Computed values

Formula	Space group	System	Functional	Result	experiment
As$_{7}$Sm$_{2}$Zn$_{6}$	#166	-	DFT-r2SCAN	formation energy from the elements -0.65 eV per atom	-
Al$_{2}$H$_{2}$PdSr	#63	no spin	DFT-r2SCAN	density ρ 4.75 g cm⁻³; cohesive energy (E$_{coh}$) 3.37 eV per atom; density of states at the Fermi level 0.20 per eV per atom	-
MgCuAs	Pnma	-	DFT-HSE06	calculated energy gap 0.22 eV	-
Al$_{3}$Ni$_{6}$Si	#160	-	DFT-r2SCAN	density ρ 6.83 g cm⁻³; energy relative to the most stable decomposition products 57 meV atom⁻¹; cohesive energy (E$_{coh}$) 4.87 eV per atom; density of states at the Fermi level 0.50 per eV per atom	-
Mg$_{4}$P$_{2}$Te	#227	-	r²SCAN, harmonic	lowest zone-center optical phonon frequency from r2SCAN (imaginary modes shown as negative) 82 cm-1; r2SCAN maximum zone-center phonon frequency without the nonanalytic correction 394 cm-1; lowest r2SCAN vibrational frequency among modes that double the unit cell (negative for an imaginary mode) 56 cm-1; largest imaginary phonon frequency (r2SCAN, given as negative, 0 if none) 0 cm-1; maximum phonon frequency (r2SCAN) 399 cm-1; r²SCAN mean phonon frequency 218 cm-1	-
O$_{6}$Ra$_{2}$SrTe	#225	start: r²SCAN	G0W0 from r²SCAN	lowest direct r2SCAN+G0W0 bandgap 5.65 eV; smallest vertical gap minus band gap by single-shot GW on r2SCAN orbitals 0.01 eV	-
AgBr$_{2}$Cs	#63	-	DFT-PBE	net spin moment 0.00 μ_B/atom	-
Al$_{2}$CrSe$_{4}$	#136	-	DFT-r2SCAN	net spin moment 0.57 μ_B/atom	-
Na4SiS4	P-421c	-	r²SCAN+rVV10	G 9.2 GPa; Young's modulus (Y) 25 GPa	-
F$_{2}$KLi	#122	-	DFT-r2SCAN	average volume per atom 13.8 Å^3/atom	-
CsLiTe$_{2}$V	#119	-	DFT-PBE	calculated energy gap 0.00 eV	-
Li3Mg2Ga	P63/mmc	-	DFT-PBE	formation energy from the elements -0.15 eV per atom	-
HfO$_{6}$Se$_{2}$	#147	-	DFT-PBE	density ρ 4.17 g cm⁻³; energy relative to the most stable decomposition products 23 meV atom⁻¹; cohesive energy (E$_{coh}$) 5.04 eV per atom	-
KCr3O8	P-3m1	-	r²SCAN+U	average volume per atom 15.0 Å^3/atom	KCr3O8 (C2/m): volume 14.89 Å³/atom (diffraction)
BrCsIK	#12	-	DFT-PBE	net spin moment 0.00 μ_B/atom	-
ThCr2Si2-type As$_{2}$BaRu$_{2}$	-	-	DFT-r2SCAN	density ρ 7.57 g cm⁻³; energy relative to the most stable decomposition products -157 meV atom⁻¹; cohesive energy (E$_{coh}$) 4.89 eV per atom; density of states at the Fermi level 0.34 per eV per atom	-
BaAg2O2	I41/amd	-	r²SCANh	calculated energy gap 2.92 eV	-
Ba2InPaO6	Fm-3m	-	DFT-HSE06	calculated direct gap E$_{g}$^dir 5.23 eV	-
AlPSeZn	#55	-	DFT-r2SCAN	ε$_{elec}$ from r2SCAN 6.77	-
Cs2PbBiAs	C2/m	-	DFT-r2SCAN	formation energy from the elements -0.41 eV per atom	-
Cl$_{3}$GeRb	#161	-	DFT-r2SCAN	net spin moment 0.00 μ_B/atom	-
InKLi	#121	-	DFT-r2SCAN	net spin moment 0.00 μ_B/atom	-
AsBrCl$_{4}$	#59	-	DFT-HSE06	calculated energy gap 2.38 eV	-
Pt$_{4}$SSe$_{3}$	#111	-	r²SCAN+rVV10	formation energy from the elements -0.36 eV per atom	-
CoRhSi$_{2}$Sr	#129	no spin	DFT-r2SCAN	average volume per atom 17.3 Å^3/atom	-
sulvanite-type Cu$_{3}$NbTe$_{4}$	-	-	r²SCANh	average volume per atom 26.7 Å^3/atom	-
Cl$_{3}$Cu$_{2}$I$_{2}$Mo	#38	-	r²SCAN+rVV10	net spin moment 0.00 μ_B/atom	-
rhodarsenide (AsRh$_{2}$)	-	compare: structure	RPBE	electronic band gap from the Hammer–Hansen–Nørskov (RPBE) functional 0.00 eV	-
BeCo$_{4}$Mn$_{2}$Zn	#123	-	DFT-r2SCAN	average volume per atom 10.9 Å^3/atom	-
K2Y2FeO5	P1	-	r²SCAN+U	density ρ 4.25 g cm⁻³; energy relative to the most stable decomposition products 51 meV atom⁻¹	-
HfTa2O6F2	Cm	gap: HSE06, wavelength: 589, thickness: 500	an independent-particle absorption spectrum (r²SCAN, shifted to HSE06's gap)	calculated absorption onset relative to the band gap 0.69 eV; polarization-dependent absorption edge shift 0.07 eV; linear absorption coefficient at a wavelength of 589 nm 0.00 per μm; maximum theoretical power conversion efficiency (PCE) of a solar absorber layer 500 nm thick 0.0 %; refractive index at 589 nm 2.02; birefringence at 589 nm 0.112	-
Au$_{2}$BaS$_{4}$Sn	#20	-	DD-r²SCANH with spin-orbit coupling	DD-r²SCANH direct–fundamental gap difference E$_{g}$,dir − E$_{g}$ 0.39 eV	-